First-principles data

Task: estimate the r2SCAN+rVV10 result for thallium cadmium chloride in Pnma.
Answer: average volume per atom 25.7 Å^3/atom
When it is measured, the volume is 26.44 Å³/atom (diffraction).

Task: estimate the r2SCAN+rVV10 result for KNiAs in P4/nmm.
Answer: formation energy -0.38 eV atom⁻¹